## B1 RbCl
BLYP results
longitudinal speed of sound: 2.98 km/s
transverse speed of sound: 1.70 km/s
Debye temperature: 163 K
measured: longitudinal speed of sound 3.07 km/s (rock salt, 298 K, Hill average from single-crystal stiffnesses, ultrasonic pulse), transverse speed of sound 1.658 km/s (isotropic speed), Debye temperature 165 K

## alpha-Cr
vdW-DF3-opt2 results
longitudinal speed of sound: 7.22 km/s
transverse speed of sound: 4.15 km/s
Debye temperature: 603 K
measured: longitudinal speed of sound 6850 m/s (A2 (bcc), 323 K), transverse speed of sound 4005 m/s (293 K), Debye temperature 630 K (compiled low-temperature limit)

## cubic perovskite BaIrO3
AM05 results
longitudinal speed of sound: 5.28 km/s
transverse speed of sound: 2.68 km/s
Debye temperature: 381 K
measured: BaIrO3 (3C): Debye temperature 335 K (calorimetric, low-temperature specific heat)

## fcc Pt
revTPSS results
longitudinal speed of sound: 4.18 km/s
transverse speed of sound: 1.73 km/s
Debye temperature: 236 K
measured: longitudinal speed of sound 3.96 km/s (polycrystal, 293 K), transverse speed of sound 1730 m/s (293 K), Debye temperature 225 K

## matlockite-type BaClF
MS2 results
longitudinal speed of sound: 3.98 km/s
transverse speed of sound: 2.09 km/s
Debye temperature: 244 K

## LuFe2O4 [R-3m, rhombohedral]
r2SCAN meta-GGA results
longitudinal speed of sound: 6.01 km/s
transverse speed of sound: 2.98 km/s
Debye temperature: 434 K

## rock-salt EuO
DFT (PBEsol) results
longitudinal speed of sound: 4.77 km/s
transverse speed of sound: 2.80 km/s
Debye temperature: 370 K
measured: Debye temperature 350 K

## CsCl-type TlBr
vdW-DF2 results
longitudinal speed of sound: 2.15 km/s
transverse speed of sound: 1.06 km/s
Debye temperature: 107 K
measured: longitudinal speed of sound 2.133 km/s (CsCl type, single crystal, 293 K, Hill average of single-crystal constants, ultrasonic pulse), transverse speed of sound 1.096 km/s (CsCl type, single crystal, 298 K, Hill average of single-crystal constants, ultrasonic pulse), Debye temperature 115 K (from elastic constants)